Simulation summary

Within PET-OMat-S (machine-learned potential), the rubidium lithium bromide RbLiBr2 [No. 129] is found to have a volume of 32.2 Å³/atom. In the lab, RbLiBr2 (Cmcm) shows a volume of 31.56 Å³/atom (diffraction).
intermetallic Sc4CuAg5 [No. 65] was studied in DFT (PBEsol), where its longitudinal speed of sound in a polycrystal equals 4.364 km/s, its transverse speed of sound in a polycrystal equals 1.986 km/s and its elastic Debye temperature equals 254.0 K.
Within WC, intermetallic Y10CdAg [No. 139] is found to have a density of states within about 0.4 eV of the Fermi level of 1.518 states/eV per atom.
Within hybrid DFT (HSE06), polar orthorhombic zirconium dioxide is found to have a volume of 11.3 Å³/atom. In experiments on ZrO2 (Pca21), the volume is 11.28 Å³/atom (diffraction).
Within hybrid DFT (HSE06), a neutral N-site vacancy (V_{N}) in calcium platinum nitride CaPtN [No. 131] (24-atom cell, μi = μi(pure element)) (remark: doubtful: it includes the strain energy of another functional's geometry) is found to have a formation energy of 0.94 eV.
Hf on the Sr site (Hf_{Sr}) (next to 3 Au and 4 Cu) in intermetallic Sr2AuCu [No. 11] (substitution level 1/16) was studied in WC, where its density of states within about 0.4 eV of the Fermi level equals 0.565 states/eV per atom.
Within DFT (PBEsol), a (11-20) slab of intermetallic Ni7Cu2 [No. 162] (4.3 Å thin film) is found to have a calculated band gap of 0.00 eV.
Within DFT (PBEsol), the sodium lithium ruthenium oxide NaLiRu2O4 [No. 43] is found to have a formation energy of -1.13 eV/atom.
CaY2Au2ZnIn3 [Imm2] was studied in hybrid DFT (HSE06), where its density of states within about 0.4 eV of the Fermi level equals 0.342 states/eV per atom.
intermetallic Fe2Co5 [No. 12] was studied in hybrid DFT (HSE06), where its magnetic moment equals 2.15 μB/atom.
Within r2SCAN+D3(BJ)-ATM, a neutral Y-site vacancy (V_{Y}) in yttrium copper silicide YCuSi [No. 194] (24-atom cell, μi = μi(pure element)) is found to have a formation energy of 4.87 eV.
Within rVV10, intermetallic LaIrSn3 [No. 107] is found to have a density of states within about 0.2 eV of the Fermi level of 0.355 states/eV per atom.
Si substituting for P (site 2 of 5) in In5AlP5Sb [P3m1] (1 in 15) was studied in hybrid DFT (HSE06), where its calculated widest gap near the Fermi level equals 0.525 eV and its calculated gap between filled and empty levels equals 0.000 eV.
Within r2SCAN+SOC, a neutral Cu-site vacancy (V_{Cu}) (4-fold site) in strontium copper arsenide Sr2Cu6As5 [No. 139] (26 atoms/cell) is found to have a density of states within about 0.4 eV of the Fermi level of 0.261 states/eV per atom.
Within hybrid DFT (HSE06), a neutral Sc-on-Ag antisite defect (Sc_{Ag}) in intermetallic ScZrIrAg [No. 216] (32-atom cell, μi = μi(pure element)) (remark: doubtful: it includes the strain energy of another functional's geometry) is found to have a formation energy of 0.67 eV.
A neutral La-on-Ca antisite in CaLa4Te5 [I4/mmm] (50-atom cell, from the pure elements) was studied in hybrid DFT (HSE06) (remark: doubtful: it includes the strain energy of another functional's geometry), where its formation energy equals -0.01 eV.